Calculated properties

1. K₂ZnZrS₄ (space group P2/m): DFT-PBEsol softest optical mode frequency at q = 0 (negative if unstable) -38.49 cm⁻¹
2. Ti₅Ru (space group Cmmm), +3% uniaxial strain along [100]: DFT (r2SCAN) softest optical mode frequency at q = 0 (negative if unstable) 105.8 cm⁻¹
3. Ti₅Mn₃Ge₄ (space group C2/m): DFT (LDA) magnetization M 0.30 μ_B/atom
4. MoCu (space group P4/mmm): v2-sregTM average DOS within approximately ±0.2 eV of the Fermi level 0.704 states/eV per atom, average Fermi velocity 5.717 10⁵ m/s
5. CoSnCl₄F₂ (space group P1̄): HSEsol (remark: doubtful) harmonic mean of the directional hole effective masses 2.480 mₑ
6. dimanganese nitride (space group P6₃/mmc), +3.6% biaxial strain in the (0001) plane: vdW-DF-cx average DOS within approximately ±0.2 eV of the Fermi level 0.783 states/eV per atom, strain energy per atom 41.80 meV per atom, average of the two in-plane principal stresses (tension taken as positive) 20.76 GPa
7. Ba2GaNbO6 (space group Fm-3m): mBJ (remark: doubtful) harmonic mean of the directional hole effective masses 1.458 mₑ
8. ScInSe₂ (space group P6₃/mmc), +2% biaxial strain in the (0001) plane: B1WC volume per atom 25.0 Å³ per atom
9. A15 Nb₃Rh: TM volume per atom 16.9 Å³ per atom; vs lab value: volume = 16.73 Å³/atom (diffraction)
10. Al₂InGa₂As₅ (space group Cm), -1.2% biaxial strain in the (010) plane: PET-OMAD-S+D3(BJ) (machine-learned potential) strain energy per atom 2.822 meV per atom, average of the two in-plane principal stresses (tension taken as positive) -1.635 GPa
11. Tl₂AgRhH₆ (space group P3̄m1): hybrid DFT (HSE06) ΔH_f 0.02 eV per atom
12. TiIrRhAl₆ (space group P4mm): DFT-PBEsol volume per atom 17.4 Å³ per atom
13. V₂MnRu₂Ir (space group I4/mmm): PET-OMat-S (machine-learned potential) (remark: not the ground state; doubtful: the cell and its end members may not have kept one structure) mixing energy relative to V₂MnRu₃ and V₂MnIr₃ in the P4/mmm structure -17.13 meV per atom
14. TaMoIrPt (space group Pmmm): DFT-PBEsol B_0 306 GPa
15. BaYZn₂Ge₂ (space group P3̄m1): DFT-PBEsol volume per atom 22.9 Å³ per atom
16. CsKCl2 (space group R-3m): SCAN0 theoretical E_g^dir 5.460 eV